[HSE06 hybrid DFT] Li2Ba2CeO5 in No. 12: formation energy per atom = -2.7 eV atom⁻¹
[r2SCAN+rVV10] Pb15TiO17 in Pmm2: cell volume per atom = 19 A^3/atom
[r2SCAN+U+rVV10] Li4Sn3V5O16 in No. 1: formation energy per atom = -2.3 eV atom⁻¹
[GGA-PBEsol] TaCo3 in No. 166: net spin moment = 0.0 μ_B/atom
[diffusion Monte Carlo on cohesion (with LDA's fixed nodes, against r2SCAN)] Ba2CaSbO5F in I4mm: ΔE_coh (DMC − DFT) = -0.04 eV atom⁻¹
[G0W0 with the Bethe-Salpeter equation (from r2SCAN)] Rb7NbAs4 in No. 31 (remark: estimated for the indirect exciton, with the direct one at 1.61 eV): calculated optical band gap (G0W0-BSE) = 1.52 eV [experiment: band gap 1.8 eV]
[r2SCANh] CuAlGeTe4 in No. 82: net spin moment = 0.0 μ_B/atom
[r2SCAN+rVV10] SrAu2Se2 in No. 141: cell volume per atom = 26 A^3/atom
[the Wannier-Mott model (on r2SCAN's masses and permittivity)] YAgTe2 in P-421m (remark: by the Wannier-Mott model): calculated binding energy of the exciton associated with the optical gap = 0.03 eV
[r2SCAN+rVV10] Li3P11 in No. 146: density = 1.83 g/cm³, E_hull (compound itself excluded from the hull) = 109 meV per atom, E_coh per atom = 3.34 eV atom⁻¹
[HSE06 hybrid DFT] cubic Lu2O3: calculated E_g^dir = 5.36 eV [experiment: band gap 5.5 eV]
[diffusion Monte Carlo on cohesion (with LDA's fixed nodes, against r2SCAN)] carlfriesite (CaTe3O8): ΔE_coh (DMC − DFT) = -0.27 eV atom⁻¹